First-principles data

Crystal & Space group & System & Theory & Remark & Result & measured \\
\hline
ordered Hf$_{0.6}$Ti$_{0.4}$O$_{2}$ & I4/mmm & in the unit cell of Hf$_{3}$Zr$_{2}$O$_{10}$ & GGA-PBEsol & doubtful & mean electron effective mass 1.33 m_e & - \\
ordered Mg$_{0.2}$Zn$_{0.8}$O & R3m & -0.5% equibiaxial strain in (0001) & PBEsol0 & - & calculated smallest direct gap 3.320 eV & Mg0.2Zn0.8O (alloy, Fm-3m): smallest direct gap = 4.73 eV (film, abstract says band gap) \\
ordered In$_{0.5}$Ga$_{0.5}$S$_{0.5}$Se$_{0.5}$ & R3m & - & rev-vdW-DF2 & - & formation energy -0.56 eV/atom & - \\
Rb$_{2}$Zr$_{2}$O$_{5}$ & P4/mmm & - & GGA-PBE & doubtful: it includes the strain energy of another functional's geometry & formation energy -2.69 eV/atom & - \\
ScGaAl$_{2}$O$_{6}$ & R3 & R3 configuration, 38% heteroatomic pairs & GGA-PBEsol & - & energy relative to the R3 order with 100% unlike pairs 1.806 meV/atom & - \\
IrNi$_{3}$Ge$_{2}$Si$_{2}$ & Pm & +1% equibiaxial strain in (001) & GGA-PBE & - & volume 13.8 Å³/atom & - \\
α-TiNBr & - & +0.75% equibiaxial strain in (001) & PBE+D3(BJ) & doubtful & hole mass (harmonic mean over directions) 0.274 m_e & - \\
Pt$_{2}$AuAg & P2/m & [010]–[001] shear strain: +3.6% & GGA-PBEsol & - & density of states within about 0.2 eV of the Fermi level 0.495 states/eV per atom; energy relative to the unstrained cell 3.353 meV/atom; shear stress 1.877 GPa & - \\
ordered Ga$_{0.5}$Al$_{0.5}$P & Cm & - & MACE-MPA-0+D3(BJ) (machine-learned potential) & - & volume 20.3 Å³/atom & - \\
TiCrO$_{3}$ & R$\bar{3}$ & - & GGA-PBEsol & - & lattice constant a 5.010 Å; lattice constant c 13.51 Å; density 5.016 g/cm³; mean distance to the nearest neighbour 1.971 Å & - \\
L21 Co$_{2}$MnSb & - & - & GGA-PBEsol & - & mean Fermi velocity 3.526 10⁵ m/s; shear modulus (Hill average) 75.79 GPa; Young's modulus (Hill average) 199.2 GPa; elastic constant C11 237.5 GPa; elastic constant C12 149.8 GPa; elastic constant C44 109.3 GPa & - \\
WMoS4 & Pm & +1% biaxial strain in the (001) plane & PBE+D3(BJ) & - & longest distance from S to its first shell of neighbours 2.415 Å; strain normal to the (001) plane -0.496 % & - \\